Sr16PdSn7O32(1 0 1) [P2/m]; r2SCAN meta-GGA; γ_surf 1.05 J/m2
beta-Ta [P42/mnm]; GGA-PBEsol; shear modulus 62 GPa; Young's modulus 170 GPa; vs experimental value: Ta (Im-3m): shear modulus = 69 GPa (0 K); Ta (P42/mnm): Young's modulus = 188 GPa (film, nanoindentation)
CsZn2ScS4 [P-3m1]; HSE06 hybrid DFT; calculated bandgap energy 2.86 eV
CaZrN2 [I41/amd]; DD-r2SCANH with spin-orbit coupling; DD-r²SCANH Eg(min. direct) − Eg(fundamental) 0.00 eV
TaW8Pt [P4/nmm]; r2SCAN meta-GGA; ΔEf -0.12 eV per atom
HfMo7N12 [Cm]; r2SCAN meta-GGA; calculated bandgap energy 0.00 eV
K2HgSiTe4 [I-42m]; r2SCAN+rVV10; net spin moment 0.00 Bohr magnetons per atom
Na2ZrCl6 [P42/mnm]; r2SCAN+rVV10; calculated min. direct gap 3.70 eV
Pt6Al3Ge2Si [P21]; r2SCAN meta-GGA; incompressibility 170 GPa
NaMgAlH6 [P-31c]; r2SCAN meta-GGA; ΔEf -0.23 eV per atom
CrPt4Ga2 [Ibam]; r2SCAN meta-GGA; net spin moment 0.00 Bohr magnetons per atom
ordered Rb0.5Na0.5YO2 [P63/mmc]; r2SCAN meta-GGA; atomic volume 15.5 Å³/atom